DFT results

Calculations on Fe5Si (P-3m1, No. 164) with r2SCAN meta-GGA yield a largest atomic moment of 2.73 μB, a magnetisation of 2.11 T, a size of the spin polarisation at Fermi level of 48 % and a lead of parallel spins over the best other order of 52 meV per magnetic atom.
With r2SCAN+U, we obtain for Sr15Cu8CdO24 (C2, No. 5) a largest atomic moment of 0.54 μB, a magnetisation of 0.00 T and a lead of parallel spins over the best other order of -181 meV per magnetic atom.
When Ca2FeMoO6 (P21/c) is measured, the ordered moment is 4 μB (for Fe, neutron diffraction) and the saturation moment per atom is 0.37 μB (monoclinic double perovskite, ceramic, SQUID magnetometry). Calculations on Ca2FeMoO6 (P2_1/c, No. 14) with r2SCAN+U yield a largest atomic moment of 3.45 μB, a magnetisation of 0.00 T and a lead of parallel spins over the best other order of -8 meV per magnetic atom.
Calculations on TiCoPt (Cmcm, No. 63) with r2SCAN meta-GGA yield a largest atomic moment of 1.39 μB, a magnetisation of 0.00 T, a size of the spin polarisation at Fermi level of 0.00 % and a lead of parallel spins over the best other order of -5 meV per magnetic atom.
Calculations on FeCo2Al8 (Immm, No. 71) with r2SCAN meta-GGA yield a largest atomic moment of 1.73 μB, a magnetisation of 0.00 T, a size of the spin polarisation at Fermi level of 0.00 % and a lead of parallel spins over the best other order of -69 meV per magnetic atom.
With HSE06 hybrid DFT, we obtain for Ba7CrNb4V4O24 (C2, No. 5) a largest atomic moment of 3.04 μB, a magnetisation of 0.00 T and a lead of parallel spins over the best other order of -23 meV per magnetic atom.
With r2SCAN meta-GGA, we obtain for Fe4Al3Si (P4/mmm, No. 123) a largest atomic moment of 2.57 μB, a magnetisation of 0.00 T, a size of the spin polarisation at Fermi level of 0.00 % and a lead of parallel spins over the best other order of -27 meV per magnetic atom.
With DFT (PBEsol), we obtain for Ti2Cr2C3 (R-3m, No. 166) (remark: the magnetic order is undecided) a largest atomic moment of 0.54 μB, a magnetisation of 0.00 T, a size of the spin polarisation at Fermi level of 0.00 % and a lead of parallel spins over the best other order of -1 meV per magnetic atom.
Experimentally, BaMnO3 (hexagonal, P63/mmc) has an ordered moment of 3 μB (for Mn, 1.8 K). Calculations on 9R-barium manganite with r2SCAN meta-GGA yield a largest atomic moment of 2.43 μB, a magnetisation of 0.00 T and a lead of parallel spins over the best other order of -98 meV per magnetic atom.
With r2SCAN+U+rVV10, we obtain for Pb2Bi2NiTi3O12 (P1, No. 1) a largest atomic moment of 1.68 μB, a magnetisation of 0.00 T and a lead of parallel spins over the best other order of -1 meV per magnetic atom.
With r2SCAN meta-GGA, we obtain for Tb16ZnP15 (Im-3m, No. 229) (remark: 4f moments left out; the magnetic order is undecided) a largest atomic moment of 0.30 μB, a magnetisation of 0.03 T and a size of the spin polarisation at Fermi level of 24 %.
Calculations on CuNi7Ta16O48 (P-1, No. 2) with HSE06 hybrid DFT (remark: the magnetic order is undecided) yield a largest atomic moment of 1.73 μB, a magnetisation of 0.01 T and a lead of parallel spins over the best other order of -2 meV per magnetic atom.
Calculations on Sr2NiTeO6 (P2_1/c, No. 14) with r2SCAN+U yield a largest atomic moment of 1.72 μB, a magnetisation of 0.00 T and a lead of parallel spins over the best other order of -18 meV per magnetic atom.
With r2SCAN meta-GGA, we obtain for CeCo9Si4 (I4/mcm, No. 140) (remark: the magnetic order is undecided) a largest atomic moment of 1.71 μB, a magnetisation of 0.75 T, a size of the spin polarisation at Fermi level of 52 % and a lead of parallel spins over the best other order of 2 meV per magnetic atom.
With r2SCAN meta-GGA, we obtain for ScCr6Ge6 (Amm2, No. 38) a largest atomic moment of 2.66 μB, a magnetisation of 0.00 T, a size of the spin polarisation at Fermi level of 0.00 % and a lead of parallel spins over the best other order of -205 meV per magnetic atom.
With r2SCAN meta-GGA, we obtain for Dy5InGe2 (I4/mcm) (remark: 4f moments left out; the magnetic order is undecided) a largest atomic moment of 0.05 μB, a magnetisation of 0.04 T and a size of the spin polarisation at Fermi level of 2 %.
Calculations on Sr7Cu8RhO16 (I4/mmm, No. 139) with r2SCAN+U (remark: the magnetic order is undecided) yield a largest atomic moment of 2.21 μB and a magnetisation of 0.08 T.
Measurements on Mn3Ge (Pm-3m) find an ordered moment of 0.87 μB (powder, for Mn, saturation magnetisation per Mn). Measurements on Mn3Ge (D0_22, I4/mmm) find a saturation magnetisation of 0.09 T (298 K). With r2SCAN meta-GGA, we obtain for L12 Mn3Ge a largest atomic moment of 3.51 μB, a magnetisation of 0.00 T, a size of the spin polarisation at Fermi level of 0.00 % and a lead of parallel spins over the best other order of -115 meV per magnetic atom.
With r2SCAN meta-GGA, we obtain for Ca2Nd2NiMnO8 (P2_1, No. 4) (remark: 4f moments left out; the magnetic order is undecided) a largest atomic moment of 2.56 μB, a magnetisation of 0.00 T and a lead of parallel spins over the best other order of 0.0 meV per magnetic atom.
With r2SCAN meta-GGA, we obtain for Ti2PdCu2 (Immm, No. 71) a largest atomic moment of 0.50 μB, a magnetisation of 0.00 T, a size of the spin polarisation at Fermi level of 0.00 % and a lead of parallel spins over the best other order of -5 meV per magnetic atom.
With r2SCAN meta-GGA, we obtain for Ti6PdGaN2 (Fm-3m, No. 225) (remark: the magnetic order is undecided) a largest atomic moment of 0.18 μB, a magnetisation of 0.14 T, a size of the spin polarisation at Fermi level of 55 % and a lead of parallel spins over the best other order of 3 meV per magnetic atom.
With HSE06 hybrid DFT, we obtain for wolframite-type MnMoO4 (P2/c) a largest atomic moment of 4.15 μB, a magnetisation of 0.00 T and a lead of parallel spins over the best other order of -13 meV per magnetic atom.
In experiments on Sr2FeWO6 (P21/c), the ordered moment is 3.86 μB (for Fe, 10 K, neutron powder diffraction). With r2SCAN meta-GGA, we obtain for Sr2FeWO6 (P21/c) a largest atomic moment of 3.65 μB and a magnetisation of 0.38 T.
Calculations on Cr3MnGa2 (P4mm, No. 99) with r2SCAN meta-GGA yield a largest atomic moment of 3.47 μB, a magnetisation of 0.07 T and a size of the spin polarisation at Fermi level of 12 %.